First-principles data

Within mBJ, SrHfO₃ [#127] is found to have a theoretical minimum vertical band gap of 5.557 eV. In experiments on SrHfO3 (Pnma), the band gap is 6.1 eV (film, spectroscopic ellipsometry).
Ca₂TiSnO₆ [#123] was studied in PBE0, where its theoretical minimum vertical band gap equals 4.726 eV.
Within revPBE, BaSrZrSnO₆ [#216] is found to have a theoretical minimum vertical band gap of 4.379 eV.
Within HSE06@PBE, SiAsCl [#46] (at 0.5 GPa) is found to have a theoretical minimum vertical band gap of 1.738 eV.
A sheet of BiInSe3 (+1.5% biaxial strain in its plane) was studied in PBEsol+D3, where its theoretical minimum vertical band gap equals 1.435 eV.
Within GW (G0W0@PBE), α-LiAlO2 [R-3m] (+0.8% uniaxial strain along [1-100]) is found to have a theoretical minimum vertical band gap of 8.867 eV.
Within DFT (PBEsol), fluorite-type SnO₂ (remark: doubtful: the gap is so narrow that the bands may be crossed or inverted) is found to have a theoretical minimum vertical band gap of 1.436 eV. As measured, SnO2 (rutile, P42/mnm) has a band gap of 3.5 eV.
Within WC, BaLiAgGeSe₄ [#82] (+1% uniaxial strain along [001]) is found to have a theoretical minimum vertical band gap of 0.653 eV.
Within HSE03, Cd₅ZnO₆ [#164] (+4.5% biaxial strain in the (0001) plane) (remark: doubtful: the step to a band edge, which was taken from another method's bands, may not hold here) is found to have a theoretical minimum vertical band gap of 0.762 eV.
wurtzite BN (-1.5% uniaxial strain along [0001]) was studied in GW (G0W0@PBE), where its theoretical minimum vertical band gap equals 10.35 eV. In the lab, BN (hexagonal (layered), P63/mmc) shows a smallest direct gap of 6.42 eV (film, 300 K, photocurrent excitation spectroscopy).
ordered W₀.₅Mo₀.₅S₀.₂₅Te₁.₇₅ [#6] (+2% uniaxial strain along [100]) was studied in rev-vdW-DF2, where its theoretical minimum vertical band gap equals 0.731 eV.
MgSnZn₂O₄ [#111] (at 12 GPa) was studied in rev-vdW-DF2, where its theoretical minimum vertical band gap equals 0.900 eV.